Computed values

the barium indium oxide Ba2In2O5 (No. 123) was studied in TM, where its cell volume per atom equals 16.4 Å³/atom. Measurements on Ba2In2O5 (Ima2) find a volume of 16.97 Å³/atom (diffraction).
Within PBEsol, ordered In0.5Ga0.25Al0.25Sb (No. 38) is found to have a cell volume per atom of 31.6 Å³/atom.
Within HSEsol, the Nb-Ga-Pd compound Nb2Ga3Pd3 (No. 21) is found to have a cell volume per atom of 15.2 Å³/atom.
Within HSE06, the cadmium calcium telluride CdCaTe2 (No. 123) is found to have a cell volume per atom of 30.5 Å³/atom.
the hafnium sulfide Hf2S (No. 164) was studied in PBEsol, where its cell volume per atom equals 18.7 Å³/atom.
Within HSE06+D3, AgCN (R3m) is found to have a cell volume per atom of 20.2 Å³/atom.
Within PBEsol, the Ta-Ni compound TaNi2 (No. 71) is found to have a cell volume per atom of 12.8 Å³/atom. Experimentally, TaNi2 (I4/mmm) has a volume of 13.23 Å³/atom (diffraction).
the Ti-Mo-Ru-Co compound TiMoRu3Co3 (No. 115) was studied in BLYP, where its cell volume per atom equals 13.5 Å³/atom.
Within r2SCAN, Ag2TeI4 (No. 87) (-1.6% isotropic strain within the (100) plane) is found to have a cell volume per atom of 36.4 Å³/atom.
Within r²SCAN+D3(BJ)-ATM, the zirconium tin oxide ZrSnO4 (No. 65) is found to have a cell volume per atom of 12.5 Å³/atom.
Within PBEsol, InAl2P2Sb (Cm) (-1.2% uniaxial strain along [100]) is found to have a cell volume per atom of 24.5 Å³/atom.
the yttrium scandium boride YScB4 (No. 47) (1/1 superlattice) was studied in PET-OMAD-S (machine-learned potential), where its cell volume per atom equals 10.9 Å³/atom.
Within PBEsol, SrYAgSe3 (Cmcm) is found to have a cell volume per atom of 24.6 Å³/atom.
Sr2Zn4GaSnGe2 (No. 38) was studied in PBEsol, where its cell volume per atom equals 20.6 Å³/atom.
Within LDA, the Mo-Ru-Cu compound Mo2RuCu (No. 225) is found to have a cell volume per atom of 13.8 Å³/atom.
SnGeO4 (P21/c) was studied in HSE06, where its cell volume per atom equals 9.7 Å³/atom.
Within r2SCAN, γ′-Co4N (+0.8% isotropic strain within the (001) plane) is found to have a cell volume per atom of 10.3 Å³/atom.
ordered Cd0.5Zn0.5Se0.5Te0.5 (No. 24) (under an applied pressure of 2 GPa) was studied in Stillinger-Weber (force field), where its cell volume per atom equals 27.2 Å³/atom.
Within HSE06, anti-CdI2-type Ti2O (P-3m1) (+2% uniaxial strain along [1-100]) is found to have a cell volume per atom of 12.0 Å³/atom.
the Pt-Pd-Zn compound Pt2PdZn4 (No. 139) was studied in PET-OMAD-S (machine-learned potential), where its cell volume per atom equals 15.2 Å³/atom.
Mn2FePb (F-43m) was studied in r2SCAN (remark: not the ground state), where its cell volume per atom equals 16.6 Å³/atom.
Within PBEsol, the Nb-Au-Al compound NbAuAl2 (No. 123) is found to have a cell volume per atom of 15.9 Å³/atom.
Within r2SCAN, the Mn-Pt compound Mn3Pt2 (No. 123) (uniaxial strain ∥ [100]: -2%) (remark: not the ground state; doubtful) is found to have a cell volume per atom of 15.0 Å³/atom.
Within PET-OMat-S (machine-learned potential), ZrSiC2 (P63mc) is found to have a cell volume per atom of 13.6 Å³/atom.
Within SOGGA, Pt2AgAu (P2/m) is found to have a cell volume per atom of 15.5 Å³/atom.
Within MACE-MPA-0 (machine-learned potential), the Ru-Pt compound Ru2Pt (No. 189) is found to have a cell volume per atom of 14.2 Å³/atom.
Within PET-OMat-S (machine-learned potential), ordered Al0.5Ga0.5SbO4 (No. 3) (-0.5% isotropic strain within the (001) plane) is found to have a cell volume per atom of 10.6 Å³/atom.
Ga2AlNP2 (No. 44) (under an applied pressure of 4 GPa) was studied in r2SCAN, where its cell volume per atom equals 16.1 Å³/atom.
Within HSE06, RuGe2Al6 (No. 189) is found to have a cell volume per atom of 16.4 Å³/atom.
A15 Ta3Sn (-3.6% isotropic strain within the (001) plane) was studied in PET-OMat-S (machine-learned potential), where its cell volume per atom equals 18.1 Å³/atom. As measured, unstrained Ta3Sn (Pm-3n) has a volume of 18.36 Å³/atom (diffraction).
Within rVV10, the zinc phosphide ZnP2 (No. 164) is found to have a cell volume per atom of 16.9 Å³/atom. In experiments on ZnP2 (P43212), the volume is 19.82 Å³/atom (diffraction).
MgCa3O4 (Cmmm) was studied in rigid-ion Morse (force field), where its cell volume per atom equals 12.7 Å³/atom.